DFT results

(100)-oriented FeCoNi surface in I4mm, no. 107, d_slab = 6.2 Å by EAM (force field) => surface formation energy 2.0 J m-2
MnP-type PtGe in Pnma, (001) surface, 15.2 Å film by optB88-vdW => work function Φ 4.8 eV
CuS2 in Pa-3, (001) surface, 5.7 Å film by DFT (LDA) => surface formation energy 0.5 J m-2
Ga3AsP2O12 in C2, no. 5 by DFT-PBEsol => formation enthalpy -2.0 eV/atom
(11-20)-oriented TiMoC surface in P3m1, no. 156, d_slab = 7.5 Å by DFT-PBEsol => ⟨d_NN⟩ 2.043 Å, z_max − z_min of the slab's atomic positions 5.927 Å, smallest interatomic separation 1.981 Å
TiSnS4 in P2/m, no. 10, sheet, 1 monolayer by DFT (LDA) (remark: doubtful) => work function Φ 6.5 eV
Si5C3 in P-43m by DFT-PBE => theoretical band gap 0.0 eV
AlIn3Sb2As2 in Cmm2, no. 35 by DFT-PBE => E_mix (ref. AlIn3As4 and AlIn3Sb4, both P-43m) 22.69 meV/atom, highest Γ-point phonon frequency of the simulation cell 290.7 1/cm
(010)-oriented VRuO4 surface in P2_1/c, no. 14, d_slab = 7.1 Å by DFT-PBE => N(E) within ~0.2 eV of E_F 0.684 states/eV per atom
(100)-oriented YSc2InN4 surface in I4/mmm, no. 139, d_slab = 7.0 Å by DFT-r2SCAN => surface formation energy 1.1 J m-2
Ga2SeS, Br-on-Se substitution in a sheet, substitution level 1/8 by DFT-PBE (remark: doubtful: the k-mesh, or the interpolation on it, may be too coarse) => work function Φ 3.9 eV
NiCu in C2/m, no. 12 by DFT-PBE => length of lattice vector a 8.345 Å, b 2.520 Å, unit-cell edge length c 4.388 Å, ρ 8.932 g/cm^3, ⟨d_NN⟩ 2.480 Å, lattice parameter β (conventional cell) 99.96 deg
CoAgAl in P3m1, no. 156 by DFT-PBE => N(E) within ~0.2 eV of E_F 0.747 states/eV per atom, mean carrier speed at the Fermi energy 3.134 10⁵ m/s, spin polarisation near the Fermi level -47.46 %, arithmetic mean of the Voigt and Reuss shear moduli 37.99 GPa, E_VRH 102.6 GPa, single-crystal elastic constant C11 180.2 GPa
MgPbO2 in P4mm, no. 99, neutral Mg vacancy (site 3 of 3), 24-atom cell, μ_i = μ_i(pure element) by PET-MAD-S 1.6 (machine-learned potential) (remark: doubtful: it includes the strain energy of another functional's geometry) => E_form 7.4 eV
Ge4STe2Se, sheet by DFT-PBEsol => ionisation energy 4.2 eV
SnSi3O8 in Cmmm, no. 65, neutral Si vacancy (site 1 of 2), calculated in a cell of 24 atoms by DFT-PBEsol (remark: doubtful: the moment doesn't fit the electron count, so bands are partly filled on this k-mesh) => net magnetic moment of the simulation cell (spin only) 3.768 μB, maximum spin magnetic moment on a single atom 0.468 μB
(11-20)-oriented Mn2BiAs surface in P-6m2, no. 187, d_slab = 3.8 Å by WC => N(E) within ~0.2 eV of E_F 0.632 states/eV per atom, spin polarisation near the Fermi level -4.15 %, maximum spin magnetic moment on a single atom 3.279 μB
ScTaGaAl, (110) film, about 7 Å thick (on the ordered crystal's own axes), with In for the outermost Al by DFT-PBEsol => ⟨d_NN⟩ 2.735 Å, z_max − z_min of the atomic positions 5.519 Å, shortest interatomic distance between a substituted site and the remainder of the film 2.741 Å
FeB-type ZrSi by DFT-PBE => N(E) within ~0.2 eV of E_F 0.276 states/eV per atom
InGaTe5 in I-4, no. 82 by DFT-r2SCAN => theoretical lowest direct band-gap energy E_dir 1.053 eV
Ga2AlAs3 in Cm, no. 8, Ge-on-As substitution (next to 1 Al and 3 Ga), -1% (001) epitaxial strain, dopant fraction 1/15 by AM05 (remark: doubtful: it includes the strain energy of another functional's geometry) => substitution energy 1.3 eV
bcc Fe in Im-3m, Zn substituting for Fe, 6.25% Zn by DFT-PBEsol => N(E) within ~0.4 eV of E_F 0.976 states/eV per atom, spin polarisation near the Fermi level 17.85 %, net magnetic moment of the simulation cell (spin only) 31.8 μB, maximum spin magnetic moment on a single atom 2.154 μB
InN in F-43m, neutral N interstitial, 32-atom cell, N-rich by DFT-PBEsol => E_form 3.4 eV
LiBaP in P31m, no. 157, C-on-P substitution (next to 3 Ba and 6 Li), substitution level 1/9 by MACE-MPA-0 (machine-learned potential) => substitution energy 4.2 eV
(0001)-oriented ilmenite-type LiTaO3 surface, d_slab = 9.7 Å by DFT-PBEsol (remark: doubtful: it includes the strain energy of another functional's geometry) => surface formation energy 0.4 J m-2
Ni2AuIn2 in P3m1, (11-20) surface, 4.3 Å film by DFT-PBE (remark: doubtful: it includes the strain energy of another functional's geometry) => surface formation energy 1.1 J m-2
PdNiGeSi, (010) film, about 12 Å thick (on the ordered crystal's own axes), with Pt for the outermost Ge by DFT-r2SCAN => N(E) within ~0.2 eV of E_F 0.495 states/eV per atom
W2Mo3N5 in P-6m2, no. 187, Hf-on-W substitution, x_Hf = 25% by TPSS => N(E) within ~0.4 eV of E_F 0.507 states/eV per atom
GaAl3N4 in Cm, (010) surface, 6.3 Å film by HSE06@PBE => theoretical lowest direct band-gap energy E_dir 3.729 eV; vs observed: Al0.75Ga0.25N (alloy, wurtzite, P63mc): band gap = 5.25 eV (film, 300 K, deep-UV photoluminescence)
Nb4CoSi in P4/mcc, (101) surface, 5.8 Å film by AM05 => work function Φ 3.7 eV
Mg2CdZnO4 in R3m, no. 160 by MACE-MPA-0+D3(BJ) (machine-learned potential) => wavenumber of the lowest-lying optical phonon at the Brillouin zone centre (negative if imaginary) 95.78 1/cm
(0001)-oriented beta-Sn3N4 surface, d_slab = 5.2 Å by DFT-PBE => ⟨d_NN⟩ 2.024 Å, z_max − z_min of the slab's atomic positions 4.684 Å, smallest interatomic separation 1.958 Å